Computed values

VSe₂ (vanadium(IV) selenide), nanosheet by r2SCAN (remark: doubtful) → magnetization M 0.36 Bohr magnetons per atom
Ge₂Si [Imm2], at 4 GPa by GFN1-xTB (tight binding) → lowest q = 0 optical phonon frequency ν_opt (minus sign if imaginary) 63.16 1/cm
MnCd₃Te₄ [Pmm2] by r2SCAN+rVV10 (remark: doubtful: it includes the strain energy of another functional's geometry) → formation energy -0.52 eV per atom
Zn₂NaKF₆ [Fm3̄m], +1.5% uniaxial strain along [001] by SevenNet-l3i5 (machine-learned potential) → total energy per atom referenced to zero strain 0.951 meV atom⁻¹, stress along the uniaxial loading direction (positive for tension) 1.456 GPa
rock salt magnesium monosulfide [Fm3̄m] by CHGNet 0.3.0 (machine-learned potential) → mean atomic volume 17.9 Å^3/atom [lab value: volume 17.61 Å³/atom (diffraction)]
ScInO₃ [P6₃/mmc] by GW (G0W0@PBE) → calculated band gap 3.59 eV
ZnCd₂S₃ [I4̄m2] by HSE06@PBE → calculated min. direct gap 2.196 eV
Bi₂SnTe₄ [Cmme] by PBE → mean atomic volume 36.1 Å^3/atom